DFT results

| Formula | Space group | System | experiment | Theory | Remark | Calculated VBM–CBM gap [eV] |
|---|---|---|---|---|---|---|
| monoclinic BiSbSeTe2 | C2/m, monoclinic | 2D sheet, 1L nanosheet | - | r2SCAN+D3(BJ) | - | 0.95 |
| AlIn3BP5 | Cm | - | - | HSE06@PBE | - | 1.16 |
| ilmenite cadmium metastannate (11-20) surface | - | film thickness 11.0 Å | bulk CdSnO3 (ilmenite, R-3): band gap 3.07 eV | PBEsol | - | 1.10 |
| orthorhombic cobalt copper silicide CoCuSi2 (010) surface | Pmn21, orthorhombic | film thickness 10.3 Å | - | PBEsol | - | 0.00 |
| Ca-Bi compound CaBi2 | - | (001) surface slab, thickness ~9 Å, Ba replacing the outermost Ca atoms | - | PBEsol | - | 0.00 |
| rhombohedral gallium aluminum oxide GaAlO3 (0001) surface | R-3, rhombohedral | film thickness 8.8 Å | GaAlO3 (alloy, R-3c): band gap 6.45 eV (film, XPS energy-loss onset) | HSE06@PBE | - | 5.52 |
| Ga7AlSb3As5 | Pm | - | - | PBEsol | doubtful: the gap is so narrow that the bands may be crossed or inverted | 0.08 |
| tetragonal W-Mo compound W4Mo3 (110) surface | I4/mmm, tetragonal | film thickness 11.1 Å | - | r2SCAN | - | 0.00 |
| hexagonal HfN (hafnium(III) nitride) | P63/mmc, hexagonal | (10-10)-oriented surface, film thickness 10.9 Å | bulk HfN (Fm-3m): band gap 0 eV (a metal, no gap) | AM05 | - | 0.00 |
| monoclinic C3Ge3Si5Sn | Cm, monoclinic | - | - | PBEsol | - | 0.00 |
| tetragonal lanthanum ruthenium silicide LaRu2Si2 (100) surface | I4/mmm, tetragonal | film thickness 4.2 Å | bulk LaRu2Si2 (ThCr2Si2 type, I4/mmm): band gap 0 eV (a metal, no gap) | PBE | - | 0.00 |
| monoclinic SbScSeTe2 | Cm, monoclinic | 2D sheet, 2-layer | - | optB88-vdW | - | 0.16 |